First-principles data

We ran HSE06 on La2Pd2O5 (space group P42/m) and found that its calculated band gap is 2.9 eV.

When KF·4H2O (space group P21/c) is calculated with r²SCAN+rVV10, the calculated band gap is 5.8 eV.

We ran r2SCAN on Cu3WO6 (space group Pa-3) and found that its calculated band gap is 1.2 eV.

When MgPdHg2 (space group Fm-3m) is calculated with r2SCAN, the calculated band gap is 0.0 eV.

When SnGe2Si2 (space group I-4) is calculated with r²SCAN+rVV10, the calculated band gap is 0.7 eV.

When beta-Ag2Te (space group P21/c) is calculated with r2SCAN, the calculated band gap is 0.0 eV. When it is measured, the band gap is 0.05 eV.

We ran r²SCANh on Cd4Te3Se (space group I-42m) and found that its calculated band gap is 1.6 eV.

When KNa11Rh6F36 (space group P1) is calculated with HSE06, the calculated band gap is 2.2 eV.

When Li2BeGaAlS5 (space group C2) is calculated with r²SCAN+rVV10, the calculated band gap is 3.7 eV.

We ran r²SCAN+rVV10 on Mg8MoCd8Sn15As31Se (space group P1) and found that its calculated band gap is 0.0 eV.

We ran HSE06 on Ga2Te3 (space group P42/mnm) and found that its calculated band gap is 1.2 eV. When Ga2Te3 (sphalerite type, F-43m) is measured, the band gap is 1.1 eV.

We ran HSE06 on TiAs2O7 (space group P21/c) and found that its calculated band gap is 4.8 eV.

We ran DD-r²SCANH with spin-orbit coupling on CuSc5S8 (space group F-43m) and found that its calculated band gap is 2.1 eV.

When Sr2Ca(BO3)2 (space group C2/m) is calculated with HSE06, the calculated band gap is 5.7 eV.

When Na3TaSe4 (space group P-421c) is calculated with HSE06, the calculated band gap is 2.4 eV.

When Mg2WMoN4 (space group Pm) is calculated with HSE06, the calculated band gap is 0.0 eV.

We ran r2SCAN on bismutohauchecornite (Bi2Ni9S8) and found that its calculated band gap is 0.0 eV.

We ran r²SCAN+rVV10 on LiTeOF5 (space group P1) and found that its calculated band gap is 3.5 eV.

When Ba3PtO4 (space group Pmm2) is calculated with HSEsol, the calculated band gap is 1.3 eV.

We ran HSE06 on Li16V3S11 (space group R-3m) and found that its calculated band gap is 2.9 eV.

When Be15NiSe16 (space group C2/m) is calculated with r²SCANh, the calculated band gap is 1.0 eV.

When GeO2 (space group Pnma) is calculated with HSE06, the calculated band gap is 5.0 eV. Experiment gives GeO2 (rutile, P42/mnm) an optical gap of 5.35 eV (direct-allowed transition).

When Ga2ZrSe4 (space group P63/mmc) is calculated with HSE06, the calculated band gap is 1.2 eV.

We ran HSE06 on RaBa23Bi15O61(NO3) (space group R3m) and found that its calculated band gap is 1.6 eV.